Calculated properties

HSE06 hybrid DFT run on KLaCrO3 [No. 44] (remark: not the ground state) finished: maximum spin magnetic moment on a single atom = 2.770 μB
r2SCAN meta-GGA run on RhCo5Al6 [P4/mmm] finished: calculated E_gap = 0.00 eV
SevenNet-0 (machine-learned potential) run on Hf2GeO6 [No. 139] (remark: without LO-TO splitting) finished: highest optical phonon frequency at Γ = 654 cm-1
DFT (PBEsol) run on Li2MnN2 [No. 164], -0.75% [1-100] uniaxial strain finished: cell volume per atom = 8.2 Å^3/atom
SCAN run on CaCuOS [No. 47] finished: Fermi velocity averaged over the Fermi surface = 6.658 10⁵ m/s
DFT (PBEsol) run on α-cesium antimony chloride [No. 150], external pressure of 8 GPa finished: relative volume change = -23.18 %
r2SCAN+rVV10 run on TiSnS4 [P-3m1] finished: ΔEf = -1.07 eV atom⁻¹
r2SCAN meta-GGA run on HfZr2TiO8 [No. 121], biaxially strained by -3% in the (110) plane finished: cell volume per atom = 10.7 Å^3/atom
MACE-MPA-0 (machine-learned potential) run on Ga4PAsSb2 [No. 40] (remark: without LO-TO splitting) finished: highest optical phonon frequency at Γ = 342 cm-1
PBE0@PBE run on Te2P2O9 [No. 9] finished: calculated E_gap = 5.85 eV; vs measured: band gap = 4.3 eV
DFT-LDA run on Nb2TiVO8 [No. 8], +1.5% [001] uniaxial strain finished: unit-cell parameter a = 12.24 angstrom, unit cell dimension b = 3.840 angstrom, cell parameter along the c axis = 6.624 angstrom, mass density = 4.625 g/cm3, mean distance to the closest neighbouring atom = 1.878 angstrom, min. Ti–1NN distance = 1.763 angstrom
PBE+D3(BJ) run on GaAs (gallium(III) arsenide), +3% [110] uniaxial strain finished: ΔE vs. the undeformed cell = 6.607 meV/atom, applied uniaxial stress (σ > 0 for tension) = 3.033 GPa
SCAN run on Mo2Co3Ni3 [P4mm], on the lattice of Fe2Co3Ni3 finished: N(E) within ~0.2 eV of EF = 1.061 states/eV per atom
GW (G0W0 from PBEsol) run on Cs2PtC2 [No. 164] finished: calculated direct gap Eg,dir = 1.803 eV
PBE+D3(BJ) run on ordered Sc2Se1.5Te1.5 [No. 10] finished: average of the 6 shortest interatomic distances from the Sc site = 2.809 angstrom
GFN1-xTB (tight binding) run on ordered Sn0.25Si0.75C [No. 156], biaxially strained by -1.5% in the (0001) plane finished: cell volume per atom = 11.5 Å^3/atom
PET-OMat-S (machine-learned potential) run on ordered Hg0.5Zn0.5S [No. 156] finished: ΔEf = -0.43 eV atom⁻¹
DFT (PBEsol) run on CrFeCoCd [No. 216] finished: ΔEf = 0.51 eV atom⁻¹
DFT (PBEsol) run on Pb2ZrTiO6 (PZT 50/50) [No. 123] finished: cell volume per atom = 13.1 Å^3/atom
DFT-LDA run on Fe3ZnC [No. 221], biaxially strained by +0.8% in the (001) plane finished: N(E) within ~0.2 eV of EF = 0.685 states/eV per atom, spin polarization around the Fermi energy = -74.62 %, maximum spin magnetic moment on a single atom = 1.494 μB, ΔE vs. the undeformed cell = 2.287 meV/atom, average in-plane stress (tensile positive) = 4.274 GPa
DFT (PBE) run on ScZr3Si4 [No. 44], +3% biaxial (001) strain at constant perpendicular cell length finished: mean distance to the closest neighbouring atom = 2.641 angstrom, min. Sc–1NN distance = 2.759 angstrom, longest Sc–neighbour distance in the first coordination sphere = 2.975 angstrom
DFT (PBEsol) run on PbSiGe2 [No. 115] finished: cell volume per atom = 25.9 Å^3/atom
MACE-MPA-0 (machine-learned potential) run on LaBiIn2O6 [No. 164] finished: frequency of the lowest Γ-point optical mode (negative values denote imaginary frequencies) = 40.95 cm-1
MACE-MPA-0 (machine-learned potential) run on In2Al3NAs4 [No. 8] (remark: without LO-TO splitting) finished: highest optical phonon frequency at Γ = 615 cm-1